| compound | symmetry | case | lab value | theory | remark | result |
|---|---|---|---|---|---|---|
| BAlAsBi | R3m | (11-20) surface, 7.9 Å thick film | - | HSE06@PBE | - | theoretical bandgap energy 1.0 eV |
| TiSnS4 | P-3m1 | under -1.2% of biaxial strain in the (0001) plane | - | PBE+D3(BJ) | - | a 3.488 Å; c 11.44 Å |
| TiV3O8 | Immm | (001) surface, 9.8 Å film | - | DFT-r2SCAN | - | electronic DOS in a window of about ±0.2 eV centered on the Fermi energy 0.334 states/eV per atom; spin polarization near the Fermi level 100 %; maximum spin magnetic moment on a single atom 1.213 μB |
| Nb4TeS3Se4 | - | freestanding sheet | - | DFT-PBE | doubtful: it includes the strain energy of another functional's geometry | ΔE_mix vs. isostructural 2D NbSSe and 2D NbTeSe -7.214 meV atom⁻¹ |
| 2H-germanium | - | neutral O at an interstitial site, +1.2% biaxial strain in the (0001) plane, 36-atom supercell | - | DFT-PBEsol | - | maximum change in position of a host atom 0.416 Å |
| ZnAuGe2 | Pmn21 | - | - | DFT-PBE | - | electronic DOS in a window of about ±0.2 eV centered on the Fermi energy 0.408 states/eV per atom |
| Ag3Cu3Sn2 | Pmm2 | Cd substituting for Ag (site 2 of 2), under -0.75% of biaxial strain in the (100) plane (on the ordered crystal's own axes), 1 in 12 | - | DFT (LDA) | - | electronic DOS in a window of about ±0.4 eV centered on the Fermi energy 0.259 states/eV per atom |
| Nb2AsP | Imm2 | (010) surface, 8.6 Å film | - | DFT-PBE | - | vacuum work function 4.6 eV |
| ordered Sr0.75Ca0.25Mg2 | P3m1 | - | - | MACE-MPA-0 (machine-learned potential) | - | V/N 31 Å³ per atom |
| TaNbMo2As8 | P1 | - | - | DFT-r2SCAN | - | average nearest-neighbor distance around Ta (CN = 11) 2.844 Å |
| ordered GeSe0.75S0.25 | - | freestanding sheet | - | PET-OMAD-S (machine-learned potential) | - | ΔE_mix vs. isostructural 2D GeSe and 2D GeS 3.484 meV atom⁻¹ |
| TaMoN2 | P-3m1 | C substitutional on N, with 5.56% carbon | - | RPBE | - | electronic DOS in a window of about ±0.4 eV centered on the Fermi energy 0.373 states/eV per atom |
| BiSb5Te9 | Cm | freestanding sheet, 1L | - | PBE+D3(BJ) | - | cleavage energy 0.5 J m⁻² |
| LuZrPt3Au | Cm | - | - | SevenNet-l3i5 (machine-learned potential) | - | formation energy from the elements -1.0 eV per atom |
| TiWN | P3m1 | (11-20) surface, 6.0 Å film | - | DFT-PBEsol | - | γ_surf 3.0 J m⁻² |
| Au3AgIn | P3m1 | (11-20) surface, 6.9 Å film | - | DFT-PBE | - | γ_surf 0.7 J m⁻² |
| B20 cobalt monosilicide | P213 | (001) surface, 4.4 Å thick film | - | DFT-PBEsol | doubtful: it includes the strain energy of another functional's geometry | γ_surf 2.2 J m⁻² |
| SrCu2Sb2 | P4/nmm | (100) surface, 4.6 Å thick film | bulk SrCu2Sb2 (P4/nmm): band gap = 0 eV (a metal, no gap) | DFT-PBE | - | theoretical bandgap energy 0.0 eV |
| Ag2CuSn | Pmn21 | (100) surface, 9.2 Å thick film | - | WC | - | vacuum work function 4.6 eV |
| BaAgBi | P63/mmc | Rb substitutional on Ba, substitution level 1/8 | - | r2SCAN+D4 | - | substitutional energy 1.8 eV |
| ordered Mg0.5Zn0.5O | P4/mmm | - | Mg0.5Zn0.5O (alloy, P63mc): band gap = 4.5 eV (film) | HSE06@PBE | - | theoretical direct gap E_g,dir 4.569 eV |
| Hf3TaWC5 | Imm2 | - | - | DFT-PBE | - | electronic DOS in a window of about ±0.4 eV centered on the Fermi energy 0.285 states/eV per atom |
| wurtzite indium antimonide | - | (11-20) surface, 9.1 Å thick film | - | MACE-MPA-0 (machine-learned potential) | - | γ_surf 0.3 J m⁻² |
| Mg4AsBr3Cl2 | P-62m | - | - | DFT-r2SCAN | - | theoretical largest spacing between adjacent energy levels near the Fermi level 2.654 eV; theoretical HOMO-LUMO gap 2.654 eV |